DFT results

When KNi₂Te₃ in R-3m is calculated with GGA-PBE, the enthalpy of formation is -0.38 eV per atom.
When Zr₅MnSb₃ in P-62m is calculated with r²SCAN, the enthalpy of formation is -0.66 eV per atom.
When VCoPt in Imm2 (no spin) is calculated with r²SCAN, the enthalpy of formation is -0.25 eV per atom.
We ran GGA-PBE on ZrIr₃B₂ in P6/mmm and found that its enthalpy of formation is -0.59 eV per atom.
We ran r2SCAN+rVV10 on CdP₈Te in P2 and found that its enthalpy of formation is -0.08 eV per atom.
When HfRh₃C in Pm-3m is calculated with r²SCAN, the enthalpy of formation is -0.36 eV per atom.
We ran HSEsol on Ba₂SiSe₄ in P2₁/m and found that its enthalpy of formation is -1.67 eV per atom.
We ran r2SCAN+rVV10 on Ba₄NI₄Br in I222 and found that its enthalpy of formation is -1.87 eV per atom.
We ran r²SCAN on KCuVS₃ in Cmcm and found that its enthalpy of formation is -1.01 eV per atom.
We ran r2SCAN+rVV10 on PbBiO2I in P4/mmm and found that its enthalpy of formation is -1.25 eV per atom.
In the lab, FeF3 (R-3c) shows a formation enthalpy of -1045 kJ/mol (298 K). When FeF₃ in Immm is calculated with PBE+U, the enthalpy of formation is -2.38 eV per atom.
We ran HSE on PrNiO₃ in P2₁/c and found that its enthalpy of formation is -2.30 eV per atom.
When AgF2 (Pbca) is measured, the formation enthalpy is -354 kJ/mol (298.15 K). When AgF₂ in I4/mcm is calculated with HSE, the enthalpy of formation is -1.12 eV per atom.
We ran r2SCAN+D4 on SbOBr in P4/nmm and found that its enthalpy of formation is -1.08 eV per atom.
We ran r²SCAN on YScCl₃ in C2/m and found that its enthalpy of formation is -2.10 eV per atom.
We ran r²SCAN on KAu₂As₄ in Fddd (no spin) and found that its enthalpy of formation is -0.18 eV per atom.
When Ba₃ReO₂N₃ in C2/m is calculated with r²SCAN, the enthalpy of formation is -1.72 eV per atom.
Experimentally, NaClO4 (Cmcm) has a formation enthalpy of -383.3 kJ/mol (298.15 K, evaluated thermochemical table). When NaClO4 in Cmcm is calculated with GGA-PBE, the enthalpy of formation is -0.56 eV per atom.
When Mg₃Rh in Cmcm is calculated with r²SCAN, the enthalpy of formation is -0.31 eV per atom.
When AgScP₂S₆ in P-31c is calculated with r2SCAN+rVV10, the enthalpy of formation is -0.79 eV per atom.
Experiment gives CaMnO3 (Pnma) a formation enthalpy of -1238 kJ/mol, or -2.566 eV/atom (powder). When CaMnO3 in Fddd is calculated with r2SCAN+U, the enthalpy of formation is -2.38 eV per atom.
When GaHfS₃ in P-3m1 is calculated with r2SCAN+rVV10, the enthalpy of formation is -1.39 eV per atom.
We ran r²SCAN on HfVF₆ in Fm-3m and found that its enthalpy of formation is -3.69 eV per atom.
When GdPdAl in Pnma is calculated with r²SCAN, the enthalpy of formation is -0.86 eV per atom.
We ran r2SCAN+rVV10 on Sc₂CF₂ in P-3m1 and found that its enthalpy of formation is -2.73 eV per atom.
We ran GGA-PBE on MgS₂O₇ in C2 and found that its enthalpy of formation is -1.60 eV per atom.
When Ba5Ru2O9Br2 in P63/mmc is calculated with r2SCAN+rVV10, the enthalpy of formation is -2.34 eV per atom.
When Tl₄SnTe₃ in I4/mcm is calculated with r²SCAN, the enthalpy of formation is -0.34 eV per atom.
We ran HSEsol on rhombohedral CsGeCl₃ in R3m and found that its enthalpy of formation is -1.37 eV per atom.
When KBaMg3P3 in P4/nmm is calculated with LAK, the enthalpy of formation is -0.95 eV per atom.
When SrFe₄Sb₁₂ in Im-3 is calculated with r²SCAN, the enthalpy of formation is -0.10 eV per atom.
When Na2S2 (P-62m) is measured, the formation enthalpy is -201.3 kJ/mol for NaS (298 K). We ran r²SCAN on alpha-Na₂S₂ and found that its enthalpy of formation is -1.00 eV per atom.